First-principles data

HSE gives BeGeN2 (space group I-42d) a computed E_gap of 4.46 eV. In the lab, BeGeN2 (Pmc21) shows a band gap of 4.9 eV (powder, diffuse reflectance).
GGA-PBEsol gives YOs2P2 (space group I4/mmm) a C33 of 294.4 GPa, a C44 of 92.71 GPa, a VRH Poisson's ratio of 0.257, a v_L (polycrystal) of 5.517 km/s, a transverse wave speed c_T in a polycrystalline solid of 3.157 km/s and an elastic-constant Debye temperature T_D of 418.5 K.
PET-OMat-S (machine-learned potential) gives SrAgSn3 (space group I4mm) an enthalpy of formation of -0.33 eV per atom.
GGA-PBEsol predicts that wolframite-type magnesium molybdate (space group P2/c) has an enthalpy of formation of -2.34 eV per atom. In experiments on MgMoO4 (C2/m), the formation enthalpy is -335.5 kcal/mol, or -2.425 eV/atom (298 K).
r²SCAN predicts that Ca2MgPAs (space group Cmc2_1) has a transverse wave speed c_T in a polycrystalline solid of 3.450 km/s and an elastic-constant Debye temperature T_D of 391.4 K.
PET-MAD-S 1.6 (machine-learned potential) gives CoIrGe2 (space group Pmn2_1) (uniaxially strained by -2% along [010]) an average volume per atom of 14.4 Å3/atom.
r²SCAN predicts that Ag2ScGaSe2Te2 (space group C2) has an enthalpy of formation of -0.69 eV per atom.
HSE predicts that Cu2CdSiS4 (space group Pmn2_1) (under 5 GPa pressure) has a computed E_gap of 2.55 eV. In the lab, Cu2CdSiS4 (orthorhombic, Pmn21) at ambient pressure shows a band gap of 2.45 eV.
GGA-PBEsol predicts that MgZn4S4Se (space group R3m) (+1% biaxial strain in the (0001) plane) has an elastic strain energy of 1.729 meV per atom and an average in-plane normal stress (+ tensile, − compressive) of 1.338 GPa.
GFN1-xTB (tight binding) predicts that GeSi5 (space group Imm2) (under 2 GPa pressure) has an average volume per atom of 21.9 Å3/atom.
MVS predicts that BiAsTe3 (space group P2_1/m) has an electron effective mass of 0.24 m_0.
r²SCAN predicts that LaCuSi3 (space group I4mm) has a density of 5.357 g cm⁻³, a nearest-neighbor distance averaged over all atoms of 2.573 Å, a unit-cell parameter a of 4.366 Å, a lattice parameter c of 9.324 Å and an average nearest-neighbor distance at the 5-coordinate Cu site of 2.425 Å.
PET-OMAD-S (machine-learned potential) gives Ge2MgS2Te (space group P3m1) a C44 of 17.10 GPa, a VRH Poisson's ratio of 0.296, a v_L (polycrystal) of 4.089 km/s, a transverse wave speed c_T in a polycrystalline solid of 2.200 km/s and an elastic-constant Debye temperature T_D of 263.5 K.
LDA predicts that SrVNO2 (space group Ima2) (fixed SrTaNO2 cell) has a computed E_gap of 0.00 eV.
GGA-PBEsol gives Mg3Ca (space group I4/mmm) (fixed Mg3Y cell) a DOS near E_F (about ±0.2 eV) of 0.648 states/eV per atom.
MVS predicts that InGaS2Se (space group Cmc2_1) (uniaxially strained by -2.25% along [010]) has a computed smallest direct gap of 2.704 eV.
GGA-PBEsol predicts that La2CuZn (space group Pmm2) has an enthalpy of formation of -0.18 eV per atom.
HSE gives TaW3Si8 (space group Pmmm) a DOS near E_F (about ±0.4 eV) of 0.170 states/eV per atom, a G_VRH of 189.4 GPa, an E_VRH of 445.4 GPa, a VRH Poisson's ratio of 0.176, a v_L (polycrystal) of 7.036 km/s and a transverse wave speed c_T in a polycrystalline solid of 4.413 km/s.
SevenNet-0 (machine-learned potential) predicts that ScCoNiB2 (space group I-4m2) (remark: without LO-TO splitting) has a top zone-centre optical mode of 468 cm-1.
PBEsol+U predicts that MgVO3 (space group Cmcm) (uniaxially strained by -3% along [001]) has a maximum site-projected spin moment of 1.034 μB.
SCAN gives ZrCrN (space group P4/nmm) an average volume per atom of 12.1 Å3/atom.
SCAN+rVV10 predicts that K3ScNb2O8 (space group P-3m1) (fixed K3LuNb2O8 cell) has a computed E_gap of 4.43 eV.
CHGNet 0.3.0 (machine-learned potential) predicts that MgHg4S4Se (space group R3m) (biaxially strained by +1.6% in the (0001) plane) (remark: without LO-TO splitting) has a top zone-centre optical mode of 311 cm-1.
GGA-PBEsol gives Ti3Si (space group Pm-3n) (on the lattice of V3Si) a wavenumber of the lowest-lying optical phonon at the Brillouin zone centre (negative if imaginary) of 217.2 cm-1.
r²SCAN+rVV10 gives Pb2Si3 (space group C2/m) an enthalpy of formation of 0.32 eV per atom.
HSE predicts that Na2InRhCl6 (space group R3) has an average volume per atom of 26.2 Å3/atom.
LDA predicts that CsMg4PAs2 (space group P4/mmm) (at 4.5 GPa) (remark: without LO-TO splitting) has a top zone-centre optical mode of 344 cm-1.
HSE12s gives TiNbCu3Al (space group Amm2) an average volume per atom of 14.3 Å3/atom.
PET-OMAD-S (machine-learned potential) gives VTaGe4 (space group C2/m) (remark: without LO-TO splitting) a top zone-centre optical mode of 250 cm-1.
HSE gives Mg2ZnN2 (space group I4/mmm) (biaxially strained by -1.2% in the (100) plane) a computed E_gap of 1.18 eV.
PET-OMat-S (machine-learned potential) gives SrGe2Te3 (space group P-3m1) an average volume per atom of 30.9 Å3/atom.
PET-OMAD-S (machine-learned potential) gives KNaAg2Se2 (space group P-3m1) a K_0 of 32 GPa.